Calculated properties

Experimentally, unstrained GaN (P63mc) has a volume of 11.52 Å³/atom (diffraction). zinc-blende GaN (biaxially strained by -2.4% in the (001) plane) was studied in PBE+D3(BJ)-ATM, where its volume equals 11.3 Å³ per atom.

Within GGA-PBEsol, CdZnS2 (P-4m2) is found to have a frequency of the lowest Γ-point optical mode (negative values denote imaginary frequencies) of 61.86 1/cm and an average ε∞ of 6.277.

Within GGA-PBEsol, Pb3Si5 (Amm2) is found to have an average DOS within approximately ±0.2 eV of the Fermi level of 0.270 states/eV per atom.

Within DFT-LDA, Sn2CuPt (P-3m1) (biaxially strained by -1% in the (0001) plane) is found to have an average DOS within approximately ±0.2 eV of the Fermi level of 0.323 states/eV per atom, a Fermi velocity averaged over the Fermi surface of 10.10 10⁵ m/s, an energy difference ΔE with respect to the unstrained lattice of 2.311 meV/atom and a mean in-plane stress σ∥ (positive = tensile) of -1.948 GPa.

LiPbGe (P63/mmc) was studied in r²SCAN, where its volume equals 22.5 Å³ per atom.

When unstrained Ca3SbN (Pm-3m) is measured, the volume is 22.87 Å³/atom (diffraction). cubic antiperovskite Ca3SbN (uniaxially strained by +2% along [110]) was studied in PW91, where its volume equals 23.2 Å³ per atom.

W2S3Se (Cm) (uniaxially strained by -1.5% along [010]) was studied in HSE06@PBE, where its calculated smallest valence-to-conduction band gap at the same k-point equals 1.960 eV.

Within DFT-LDA, In4CuAg3 (Pmm2) (biaxially strained by +1.5% in the (001) plane) is found to have an average DOS within approximately ±0.2 eV of the Fermi level of 0.359 states/eV per atom.